Computed values

r²SCAN+rVV10 run on monoclinic ScMg4RbAs4 [P2/m], +3% biaxial strain in the (001) plane finished: computed energy band gap = 0.73 eV
PBE0 run on trigonal MoWS2Se2 [P3m1] finished: computed energy band gap = 1.82 eV; vs lab value: MoWS2Se2 (alloy, P63/mmc): optical gap = 1.74 eV (nanostructure, UV-Vis absorbance)
DFT-PBEsol run on tetragonal NiPtCo2Fe2 [P4mm], +2.4% biaxial strain in the (001) plane finished: computed energy band gap = 0.00 eV
DFT-PBEsol run on trigonal AlGaAs2 [P3m1], P3m1 order with 50% unlike pairs finished: computed energy band gap = 0.70 eV
GW (G0W0 from PBE) run on w-BN [P63mc], +1% uniaxial strain along [1-100] finished: computed energy band gap = 6.69 eV; vs lab value: unstrained BN (hexagonal, P63/mmc): band gap = 6.4 eV (approximate)
DFT (LDA) run on orthorhombic SnSi3CGe3 [Pmm2], -2.4% biaxial strain in the (001) plane finished: computed energy band gap = 0.00 eV
GW (G0W0 from PBE) run on cubic perovskite SnPbO3 [Pm-3m], on the lattice of BaSnO3 finished: computed energy band gap = 1.97 eV; vs lab value: unstrained SnPbO3 (Fd-3m): band gap = 2.8 eV (powder, UV-vis diffuse reflectance)
PBE+D4 run on trigonal S [P3_221] finished: computed energy band gap = 1.80 eV; vs lab value: S (Fddd): band gap = 2.6 eV (300 K)
DFT (LDA) run on CdHgSe2 [R3m], -1% biaxial strain in the (0001) plane finished: computed energy band gap = 0.00 eV
HSE06@PBE run on orthorhombic ZnCdF4 [Cmmm], at 9 GPa finished: computed energy band gap = 5.38 eV
rVV10 run on tetragonal MoW7 [P-4m2] finished: computed energy band gap = 0.00 eV
HSE06@PBE run on monoclinic Ge3Si3N8 [Pm], -1.5% uniaxial strain along [100] finished: computed energy band gap = 4.86 eV
DFT-PBEsol run on hexagonal CoRh [P-6m2], -1.2% biaxial strain in the (10-10) plane finished: computed energy band gap = 0.00 eV
DFT-PBE run on tetragonal TiHfPb2O6 [P4mm], -1.5% biaxial strain in the (100) plane finished: computed energy band gap = 2.35 eV
TPSS run on tetragonal PdCo2 [P4/mmm] finished: computed energy band gap = 0.00 eV
LDA (VWN) run on IrPd3GeSi3 [Pm] finished: computed energy band gap = 0.00 eV